Simulation summary

Q: What does LDA+SOC give for Ag2Ga2SeSTe2 (space group P1)?
A: The calculated minimum direct band gap is 0.165 eV.

Task: estimate the r2SCAN result for Zn3S2Te (space group I-4m2).
Answer: calculated minimum direct band gap 1.670 eV

Task: estimate the HSE06 result for rubidium magnesium trichloride (space group Pm-3m, #221) (-1% biaxial strain in the (110) plane).
Answer: calculated minimum direct band gap 6.061 eV, E_strained − E_unstrained 1.095 meV atom⁻¹ and avg. in-plane stress (+ = tension) -0.702 GPa

Q: What does HISS give for Ga2AsSb (space group P3m1, #156) (+2.4% uniaxial strain along [11-20], other dimensions held)?
A: The calculated minimum direct band gap is 0.378 eV, the E_strained − E_unstrained is 6.052 meV atom⁻¹ and the tension-positive uniaxial stress is 3.046 GPa.
Measurements on unstrained GaAs0.5Sb0.5 (alloy, F-43m) find a band gap of 0.81 eV.

Q: What does SOGGA11-X give for AgGaPH (space group P3m1, #156)?
A: The calculated minimum direct band gap is 4.023 eV.

Task: estimate the SCAN+rVV10 result for zinc-blende CdS (space group F-43m) (+2.25% shear strain between [001] and [110]).
Answer: calculated minimum direct band gap 1.412 eV
Experimentally, unstrained CdS (sphalerite, F-43m) has a band gap of 2.4 eV.

Q: What does HISS give for Rb2InH5 (space group I4mm)?
A: The calculated minimum direct band gap is 2.864 eV and the reciprocal of the direction-averaged inverse hole effective mass is 1.070 m_e.

Q: What does PBEsol give for InGa2AlSb4 (space group Amm2, #38) (remark: doubtful: the gap is so narrow that the bands may be crossed or inverted)?
A: The calculated minimum direct band gap is 0.036 eV.

Q: What does WC give for Pb6CdTe7 (space group I4/mmm, #139)?
A: The calculated minimum direct band gap is 0.782 eV.

Q: What does HSE06 give for LaBiCu2O2Te2 (space group P4mm)?
A: The calculated minimum direct band gap is 0.758 eV.

Task: estimate the HSE12s result for GaMoO4F (space group P4/nmm, #129).
Answer: calculated minimum direct band gap 5.098 eV, reciprocal of the direction-averaged inverse hole effective mass 2.267 m_e, arithmetic mean of the Voigt and Reuss shear moduli 51.37 GPa, polycrystalline Young's modulus (Hill) 132.9 GPa, elastic modulus C11 246.8 GPa and elastic modulus C12 84.84 GPa

Q: What does DD-r2SCANH give for β-magnesium pyrovanadate (-3% biaxial strain in the (010) plane)?
A: The calculated minimum direct band gap is 5.434 eV.

Q: What does PBEsol give for Ba2AgN (space group R3m, #160)?
A: The calculated minimum direct band gap is 0.714 eV.

Task: estimate the HSE06 result for Rb2PdF3Br (space group Amm2, #38) (on the lattice of K2PdF3Br).
Answer: calculated minimum direct band gap 2.762 eV

Q: What does PBEsol give for BaMgAsBr (space group P4/nmm, #129) (+2% biaxial strain in the (110) plane)?
A: The calculated minimum direct band gap is 1.322 eV.

Q: What does SG4 give for aluminium arsenide (-0.75% biaxial strain in the (001) plane)?
A: The calculated minimum direct band gap is 1.948 eV.
In the lab, unstrained AlAs (F-43m) shows a smallest direct gap of 3.1 eV.

Q: What does r2SCAN give for CdHg2ZnTeS3 (space group Amm2) (+4.5% shear strain between [010] and [001])?
A: The calculated minimum direct band gap is 0.374 eV.

Q: What does CAM-B3LYP give for AlIn2GaO6 (space group P-6m2, #187) (on the lattice of ScIn2GaO6)?
A: The calculated minimum direct band gap is 6.286 eV.

Q: What does HSE06 give for rhombohedral LaAlO3 (space group R-3c) (-1.5% biaxial strain in the (0001) plane)?
A: The calculated minimum direct band gap is 5.210 eV.
In experiments on unstrained LaAlO3 (R-3c), the band gap is 5.6 eV (single crystal, optical measurement).

Task: estimate the evGW@r2SCAN result for alpha-platinum(IV) oxide (space group P63mc, #186) (-2% biaxial strain in the (0001) plane).
Answer: calculated minimum direct band gap 3.844 eV

Q: What does SCAN+rVV10 give for Ca2SnF8 (space group C2/m, #12) (+2.25% shear strain between [010] and [001])?
A: The calculated minimum direct band gap is 5.516 eV.

Task: estimate the PBEsol result for ScAlF6 (space group Fm-3m, #225) (on the lattice of YAlF6).
Answer: calculated minimum direct band gap 5.889 eV

Q: What does r2SCAN+rVV10 give for YTeBr (space group Pmmn, #59) (-1% biaxial strain in the (001) plane)?
A: The calculated minimum direct band gap is 1.622 eV.

Task: estimate the SCAN+rVV10 result for Ge2STe3 (space group Cm, #8) (remark: doubtful: the gap is so narrow that the bands may be crossed or inverted).
Answer: calculated minimum direct band gap 0.129 eV